Calculated properties

Compound, Symmetry, Case, experiment, Method, V/N [Å³/atom]
HfTiAl₃C₄, P6̄m2, -, -, PET-OMat-S (machine-learned potential), 11.4
AgInBi₂, Immm, "biaxial ε∥ = +2%, (001) plane", -, PET-OMAD-S (machine-learned potential), 27.1
W3MoSi8, C2/m, -3% biaxial strain in the (010) plane, -, PBEsol, 12.7
GeSi₂N₄, P2₁/m, "biaxial ε∥ = -3%, (001) plane", -, PBEsol, 10.7
Ir₂PtPdSi₄, Pm, "biaxial ε∥ = -1.6%, (001) plane", -, PBEsol, 14.2
SnSb2Te4, I-4m2, -, SnSb2Te4 (R-3m): volume 31.94 Å³/atom (diffraction), PBEsol, 32.3
germanium-IV, -, "biaxial ε∥ = +3%, (110) plane", "unstrained Ge (Fd-3m): volume 22.64 Å³/atom (298 K, diffraction)", PBE, 23.2
YGa₂, P6/mmm, "ε_[0001] = -3%, uniaxial", unstrained YGa2 (P6/mmm): volume 21.10 Å³/atom (diffraction), LDA, 19.4
Na₂Zn₂O₃, P2₁/c, -, volume 12.91 Å³/atom (diffraction), PBEsol, 12.8
zinc silicon nitride, P3m1, "biaxial ε∥ = +1.2%, (0001) plane", -, PBE, 11.0
La₂TiScO₆, P4/mmm, -, -, SevenNet-0 (machine-learned potential), 12.9
LiErSe2, R-3m, -, -, MACE-MPA-0 (machine-learned potential), 23.0